{"formula": "MgSiO3", "sg": "R32", "case": "+1.2% uniaxial strain along [1-100]", "xc": "rigid-ion Morse (force field)", "volume per atom [Å³ per atom]": 9, "experiment": "unstrained MgSiO3 (Pbca): volume = 10.39 Å³/atom (diffraction)"}
{"formula": "W4S5Se3", "sg": "P3m1", "case": "-2% biaxial strain in the (0001) plane", "xc": "GFN1-xTB (tight binding)", "volume per atom [Å³ per atom]": 17}
{"formula": "h-TiAl₂", "xc": "LDA", "volume per atom [Å³ per atom]": 15, "experiment": "volume = 16.09 Å³/atom (diffraction)"}
{"formula": "Br2Cl3F3", "sg": "Cm", "case": "-2.4% uniaxial strain along [010]", "xc": "LDA", "remark": "doubtful: it relaxed to a cell whose proportions differ from the given one's by over 8%", "volume per atom [Å³ per atom]": 18}
{"formula": "CuGaBr₄", "sg": "P2/m, #10", "xc": "PET-OMAD-S+D3(BJ) (machine-learned potential)", "volume per atom [Å³ per atom]": 23}
{"formula": "HfSc3N4", "sg": "Pm-3m", "xc": "r2SCAN", "volume per atom [Å³ per atom]": 11}
{"formula": "CrTaN₂", "sg": "P4/mmm, #123", "case": "↑↓↑↓ spin stacking of (001) planes", "xc": "PBE", "volume per atom [Å³ per atom]": 10}
{"formula": "SnCdZn2O4", "sg": "Pm", "xc": "PBEsol", "volume per atom [Å³ per atom]": 14}
{"formula": "cubic perovskite CaSnO3", "sg": "Pm-3m", "xc": "LDA", "volume per atom [Å³ per atom]": 13, "experiment": "volume = 10.97 Å³/atom (diffraction)"}
{"formula": "Ba₃HfZr₂O₉", "sg": "Cmmm, #65", "xc": "PBEsol", "volume per atom [Å³ per atom]": 15}
{"formula": "rock-salt InAs", "sg": "Fm-3m, #225", "xc": "r2SCAN", "volume per atom [Å³ per atom]": 23, "experiment": "InAs (F-43m): volume = 27.79 Å³/atom (diffraction)"}
{"formula": "SiH", "sg": "P-3m1, #164", "xc": "r2SCAN+rVV10", "volume per atom [Å³ per atom]": 16, "experiment": "volume = 17.15 Å³/atom (diffraction)"}